Simulation summary

- Mg<sub>3</sub>Cr<sub>2</sub>Si<sub>3</sub>O<sub>12</sub> garnet: hybrid DFT (HSE06) computed least direct gap 5.60 eV
- K2NaGaP2 [Ibam]: hybrid DFT (HSE06) computed least direct gap 2.12 eV, density 2.52 g/cm³, energy above competing phases -46 meV/atom [experimental value: density = 2.521 g/cm³ (orthorhombic, X-ray density)]
- LuCuS2 [P3m1]: HSE06+D3 computed least direct gap 3.24 eV, density 6.63 g/cm³, energy above competing phases -8 meV/atom
- Tl3Cu3Ta2S8 [C2]: r2SCAN+rVV10 computed least direct gap 2.23 eV
- Li<sub>4</sub>Ca<sub>3</sub>Si<sub>2</sub>N<sub>6</sub> [C2/m]: hybrid DFT (HSE06) computed least direct gap 3.60 eV
- Sb2TeS2 [R3m]: HSE06+D3 computed least direct gap 0.87 eV, density 5.76 g/cm³, energy above competing phases 49 meV/atom
- ordered Sr<sub>0.75</sub>Ca<sub>0.25</sub>O [Pm-3m]: hybrid DFT (HSE06) computed least direct gap 4.86 eV
- MgBeTe2 [I-42d]: hybrid DFT (HSE06) computed least direct gap 2.86 eV, density 4.35 g/cm³, energy above competing phases 39 meV/atom
- Sc<sub>2</sub>Zr<sub>2</sub>O<sub>7</sub> [C2/m]: hybrid DFT (HSE06) computed least direct gap 5.97 eV
- Bi<sub>3</sub>InSe<sub>6</sub> [R3m]: HSE06+D3 computed least direct gap 0.77 eV, density 7.63 g/cm³, energy above competing phases 2 meV/atom
- BaV4O9 [P4/n]: r2SCANh computed least direct gap 3.21 eV, density 3.93 g/cm³, energy above competing phases 18 meV/atom
- Ga<sub>2</sub>AlAsSe<sub>3</sub> [P1]: hybrid DFT (HSE06) computed least direct gap 2.02 eV
- double perovskite Ca<sub>2</sub>AlNbO<sub>6</sub>: hybrid DFT (HSE06) computed least direct gap 5.17 eV
- Na<sub>2</sub>Nb<sub>4</sub>O<sub>11</sub> [R-3c]: r2SCANh computed least direct gap 4.21 eV, computed band gap with spin-orbit coupling 3.96 eV, density 4.85 g/cm³, energy above competing phases 7 meV/atom [experimental value: Na2Nb4O11 (C2/c): band gap = 3.6 eV (powder), density = 4.75 g/cm³ (directly measured density)]
- K<sub>4</sub>CdAs<sub>2</sub> [R-3m]: HSE06+D3 computed least direct gap 1.48 eV, computed band gap with spin-orbit coupling 1.36 eV, density 2.76 g/cm³, energy above competing phases 19 meV/atom
- NiV2O6 [P-1]: DFT (r2SCAN) computed least direct gap 1.69 eV
- BaNb<sub>6</sub>O<sub>16</sub> [Amm2]: r2SCANh computed least direct gap 3.65 eV, computed band gap with spin-orbit coupling 2.92 eV, density 5.25 g/cm³, energy above competing phases 23 meV/atom
- TlSrCl<sub>3</sub> [Pnma]: hybrid DFT (HSE06) computed least direct gap 5.22 eV, computed band gap with spin-orbit coupling 4.90 eV
- RbPrO<sub>2</sub> [R-3m]: hybrid DFT (HSE06) (remark: 4f levels left out) computed least direct gap 4.82 eV, computed band gap with spin-orbit coupling 4.73 eV
- cubic BaSnO<sub>3</sub>: r2SCAN0 computed least direct gap 4.49 eV, density 7.32 g/cm³, energy above competing phases -40 meV/atom [experimental value: smallest direct gap = 3.5 eV (single crystal, onset of direct absorption, approximate, ellipsometry), density = 7.24 g/cm³ (cubic, 298 K)]
- GaAl<sub>2</sub>N<sub>3</sub> [Cmc2<sub>1</sub>]: hybrid DFT (HSE06) computed least direct gap 4.80 eV, computed band gap with spin-orbit coupling 4.79 eV, density 4.29 g/cm³, energy above competing phases 2 meV/atom [experimental value: GaAl2N3 (alloy, P63mc): band gap = 4.87 eV (film, optical transmittance and reflectance)]
- In2HfS3 [P21/m]: HSEsol computed least direct gap 0.66 eV, density 5.78 g/cm³, energy above competing phases 46 meV/atom
- InGa3Te4 [I422]: hybrid DFT (HSE06) computed least direct gap 0.36 eV
- alpha-B<sub>6</sub>O: hybrid DFT (HSE06) computed least direct gap 2.80 eV
- Cs<sub>2</sub>Se [Pnma]: hybrid DFT (HSE06) computed least direct gap 2.92 eV
- olivine-type Ca<sub>2</sub>GeO<sub>4</sub>: hybrid DFT (HSE06) computed least direct gap 5.57 eV, computed band gap with spin-orbit coupling 5.46 eV, density 3.54 g/cm³, energy above competing phases -44 meV/atom [experimental value: density = 3.53 g/cm³ (γ, olivine type)]
- CuCdAlTe<sub>3</sub> [Cm]: HSEsol computed least direct gap 1.50 eV, computed band gap with spin-orbit coupling 1.34 eV, density 5.59 g/cm³, energy above competing phases 17 meV/atom
- Pr<sub>2</sub>CF<sub>2</sub> [P-3m1]: HSE06+D3 (remark: 4f levels left out) computed least direct gap 1.54 eV
- RuTe<sub>2</sub> [Pa-3]: hybrid DFT (HSE06) computed least direct gap 1.02 eV
- ordered ZnSnSb<sub>0.5</sub>P<sub>1.5</sub> [C2]: hybrid DFT (HSE06) computed least direct gap 1.06 eV
- CaNb<sub>3</sub>O<sub>6</sub> [Immm]: hybrid DFT (HSE06) computed least direct gap 0.49 eV
- Ba<sub>3</sub>Sb<sub>2</sub>P [P-62m]: hybrid DFT (HSE06) computed least direct gap 1.30 eV, density 4.79 g/cm³, energy above competing phases 16 meV/atom